First-principles data

In2Ag3Sr in P6/mmm was studied in DFT (r2SCAN), where its formation energy per atom equals -0.3 eV per atom.
Cs2ZnRuC6N6 in Fm-3m was studied in r2SCAN+rVV10, where its bulk modulus equals 65 GPa.
hexagonal BaZrSe3 in P63/mmc was studied in r2SCAN+D3, where its net spin moment equals 0.0 μB/atom.
clinopyroxene CrNaGe2O6 was studied in r2SCAN+rVV10, where its V/N equals 11 Å3/atom. Experimentally, it has a volume of 11.41 Å³/atom (295 K, diffraction).
Ta3ScN4 in P63/mmc was studied in DFT (r2SCAN), where its theoretical density equals 12.46 g cm⁻³, its formation energy ΔEcp relative to the most competing phases equals 20 meV/atom, its cohesive energy (E_coh) equals 7.47 eV per atom and its electronic DOS g(EF) equals 0.019 per eV per atom.
Within r2SCAN+rVV10, MgPdI4 in Cm is found to have a V/N of 37 Å3/atom.
TiSr2SiN4 in I-4 was studied in hybrid DFT (HSE06), where its computed minimum direct band gap equals 3.93 eV, its theoretical density equals 4.42 g cm⁻³ and its formation energy ΔEcp relative to the most competing phases equals 114 meV/atom.
TcFeLaSrO6 in Pc was studied in DFT (r2SCAN), where its net spin moment equals 0.2 μB/atom.
Within DFT (r2SCAN), Fe8V2Nb2Y in P6/mmm is found to have a highest magnetic moment on any atom of 2.74 Bohr magnetons, a magnetization of 0.00 T and a magnitude of the spin polarization at the Fermi level of 0.0 %.
Within hybrid DFT (HSE06), Ar3Rb2K4Te3 in I4/mmm is found to have a computed minimum direct band gap of 3.20 eV.
W3O4Cl8 in P1 was studied in DD-RSH-CAM with spin-orbit coupling, where its computed bandgap equals 2.1 eV.
TlPbCl3 (thallium lead trichloride) in Cmcm was studied in DFT (r2SCAN), where its electronic part of the relative permittivity at the r²SCAN level equals 4.25.
Within DFT (r2SCAN), NiPd2Si in Pnma is found to have a V/N of 13 Å3/atom.
IrYbSb in Pnma was studied in DFT (r2SCAN), where its formation energy per atom equals -0.9 eV per atom.
Li3ScO2N6 in C2/m was studied in hybrid DFT (HSE06), where its computed bandgap equals 4.7 eV.
AsBr3Cl4 in P21212 was studied in r2SCAN+D4, where its theoretical density equals 2.79 g cm⁻³ and its formation energy ΔEcp relative to the most competing phases equals 70 meV/atom.